We ran HSE12 on monoclinic RbNaTeBr₄Cl₂ (space group C2) and found that its elastic-constant Debye temperature T_D is 105.4 K.

We ran r2SCAN on tetragonal Be₂CdHgTe₄ (space group I4̄) (remark: doubtful) and found that its electron effective mass m* is 0.19 mₑ.

When K3AuC4N4 (space group R3c) is calculated with r2SCAN+D3(BJ)-ATM, the electron effective mass m* is 4.07 mₑ.

We ran LDA on Pt3VSe2Te6 (space group P3m1) and found that its N(E) within ~0.4 eV of E_F is 0.556 states/eV per atom and its largest local spin magnetic moment μ_spin is 0.000 μB.

When FrRb2Ag3Bi2 (space group R-3m) is calculated with PBEsol, the elastic-constant Debye temperature T_D is 120.5 K.

We ran RPA@r2SCAN on cubic TaMn₄Rh (space group F4̄3m) and found that its formation energy per atom is -0.16 eV atom⁻¹.

When InCu (space group P63/mmc) (at 10 GPa) is calculated with PBEsol (remark: without LO-TO splitting), the highest phonon wavenumber at q = 0 (without LO–TO splitting) is 298 1/cm.

When tetragonal NiSi₂ (space group P4/mmm) is calculated with rVV10, the volume is 13.6 Å³ per atom. Experimentally, NiSi2 (Fm-3m) has a volume of 13.17 Å³/atom (diffraction).

We ran PBEsol on In2AlP2Sb (space group P3m1) and found that its N(E) within ~0.2 eV of E_F is 0.055 states/eV per atom.

We ran r2SCAN on tetragonal AgCuHgSnTe₄ (space group I4̄) (at 8 GPa) and found that its ΔV/V_0 is -12.08 %.

We ran r2SCAN50 on cubic BaLu₂O₄ (space group Fd3̄m) (on the lattice of BaY2O4) and found that its calculated lowest direct bandgap is 7.976 eV.

We ran HSE06 on tetragonal Ca₄AsSbO (space group I4mm) (+1.6% biaxial strain in the (100) plane, other dimensions held) and found that its softest optical mode frequency at q = 0 (negative if unstable) is 86.38 1/cm.

When BaPd2Sn (space group R-3m) (on the lattice of BaRh2Sn) is calculated with PBEsol, the N(E) within ~0.2 eV of E_F is 0.597 states/eV per atom and the mean carrier speed at the Fermi energy is 5.887 10⁵ m/s.

We ran LDA+SOC on orthorhombic ReRh₂ (space group Immm) and found that its formation energy per atom is -0.13 eV atom⁻¹.

When orthorhombic Ta₂Mn₂IrRh₃ (space group Fmmm) is calculated with PBEsol, the K_0 is 253 GPa.

We ran r2SCAN+rVV10 on trigonal VTaNbC₃ (space group P3̄m1) and found that its N(E) within ~0.4 eV of E_F is 0.401 states/eV per atom.